Computed values

In the lab, W (Im-3m) shows a volume of 15.85 Å³/atom (diffraction). revPBE gives W (space group Im-3m) a volume per atom of 16.3 Å³ per atom.
In experiments on In2BP3O12 (P63/m), the volume is 12.42 Å³/atom (293 K, diffraction). vdW-DF3-opt2 gives In2BP3O12 (space group No. 176) a volume per atom of 12.6 Å³ per atom.
MS2 gives Ru2VSi (space group No. 225) a volume per atom of 12.8 Å³ per atom.
Measurements on LiCoO2 (R-3m) find a volume of 8.04 Å³/atom (298 K, diffraction). MS2 predicts that layered LiCoO2 (space group R-3m) has a volume per atom of 7.9 Å³ per atom.
r2SCAN0 predicts that CrOCl (space group No. 59) has a volume per atom of 16.4 Å³ per atom.
Measurements on Co2MnSi (Fm-3m) find a volume of 11.09 Å³/atom (diffraction). DFT (LDA) predicts that Heusler Co2MnSi (space group Fm-3m) has a volume per atom of 10.4 Å³ per atom.
When BaSO4 (Pnma) is measured, the volume is 14.44 Å³/atom (diffraction). BLYP predicts that BaSO4 (space group No. 62) has a volume per atom of 15.7 Å³ per atom.
BLYP predicts that Mo2BC (space group No. 63) has a volume per atom of 10.8 Å³ per atom.
optB86b-vdW predicts that K3NaSn3Se8 (space group P4/nbm) has a volume per atom of 30.1 Å³ per atom.
As measured, TaRh3 (Pm-3m) has a volume of 14.38 Å³/atom (diffraction). DFT-PBEsol predicts that L12 TaRh3 (space group Pm-3m) has a volume per atom of 14.2 Å³ per atom.
Experimentally, USi3 (Pm-3m) has a volume of 16.36 Å³/atom (diffraction). r2SCANh predicts that USi3 (space group No. 221) has a volume per atom of 16.3 Å³ per atom.
r2SCAN0 gives Ag2VI3O11 (space group Pbca) a volume per atom of 14.3 Å³ per atom.
Experimentally, YIr2 (Fd-3m) has a volume of 17.75 Å³/atom (diffraction). RPBE gives C15 YIr2 (space group Fd-3m) a volume per atom of 18.4 Å³ per atom.
In experiments on HgGa2S4 (I-4), the volume is 22.21 Å³/atom (diffraction). RPBE predicts that defect chalcopyrite HgGa2S4 (space group No. 82) has a volume per atom of 25.0 Å³ per atom.
Experiment gives MnSO4 (Cmcm) a volume of 12.09 Å³/atom (diffraction). AM05 gives alpha-MnSO4 a volume per atom of 12.2 Å³ per atom.
Measurements on DyAs (Fm-3m) find a volume of 24.14 Å³/atom (diffraction). PBE+D3 gives rock-salt DyAs a volume per atom of 23.7 Å³ per atom.
DFT (LDA) gives YNi2B2C (space group I4/mmm) a volume per atom of 10.3 Å³ per atom.
In experiments on K2Se (Fm-3m), the volume is 37.69 Å³/atom (diffraction). DFT-r2SCAN gives antifluorite K2Se (space group Fm-3m) a volume per atom of 37.8 Å³ per atom.
In the lab, Pb2NbO2(SeO3)2Cl (P21) shows a volume of 16.40 Å³/atom (293 K, diffraction). BLYP gives Pb2NbO2(SeO3)2Cl (space group No. 4) a volume per atom of 18.9 Å³ per atom.
Experiment gives AgAlTe2 (I-42d) a volume of 29.31 Å³/atom (diffraction). AM05 gives AgAlTe2 (space group I-42d) a volume per atom of 30.2 Å³ per atom.
Experimentally, Tl3TaS4 (I-43m) has a volume of 28.20 Å³/atom (diffraction). DFT-PBEsol predicts that Tl3TaS4 (space group No. 217) has a volume per atom of 27.4 Å³ per atom.
Measurements on Li2Pd3B (P4332) find a volume of 12.83 Å³/atom (diffraction). rev-vdW-DF2 gives Li2Pd3B (space group P4332) a volume per atom of 13.0 Å³ per atom.
Experiment gives Sn2P2Se6 (P21/c) a volume of 25.23 Å³/atom (diffraction). DFT-r2SCAN gives Sn2P2Se6 (space group No. 14) a volume per atom of 26.9 Å³ per atom.
PBEsol, at 300 K with vibrations, on the crystal relaxed again in that predicts that CaZn2 (space group No. 74) has a volume per atom of 20.5 Å³ per atom.
Measurements on Bi2MoO6 (Pca21) find a volume of 13.59 Å³/atom (diffraction). DFT-r2SCAN predicts that Bi2MoO6 (space group P21/c) has a volume per atom of 15.2 Å³ per atom.
In the lab, Rb2O (Fm-3m) shows a volume of 25.52 Å³/atom (diffraction). HSEsol gives antifluorite Rb2O a volume per atom of 24.5 Å³ per atom.
Experiment gives NdFeO3 (Pnma) a volume of 11.82 Å³/atom (293 K, diffraction). PBE0 gives NdFeO3 (space group No. 62) a volume per atom of 11.8 Å³ per atom.
Experimentally, NH6AsO4 (I-42d) has a volume of 9.53 Å³/atom (diffraction). r2SCAN+D3 predicts that KDP-type NH6AsO4 has a volume per atom of 9.1 Å³ per atom.
In experiments on Pr2O3 (P321), the volume is 15.40 Å³/atom (diffraction). BEEF-vdW predicts that A-type Pr2O3 (space group No. 164) has a volume per atom of 16.4 Å³ per atom.
In experiments on CsTmCdTe3 (Cmcm), the volume is 36.54 Å³/atom (293 K, diffraction). vdW-DF2 gives CsTmCdTe3 (space group No. 63) a volume per atom of 40.7 Å³ per atom.
Measurements on CaSnSiO5 (C2/c) find a volume of 12.13 Å³/atom (300 K, diffraction). vdW-DF3-opt2 predicts that malayaite (CaSnSiO5) has a volume per atom of 12.3 Å³ per atom.
Experimentally, Ag8GeS6 (Pna21) has a volume of 19.99 Å³/atom (diffraction). rev-vdW-DF2 gives Ag8GeS6 (space group Pna21) (remark: it relaxed far from the starting structure) a volume per atom of 19.9 Å³ per atom.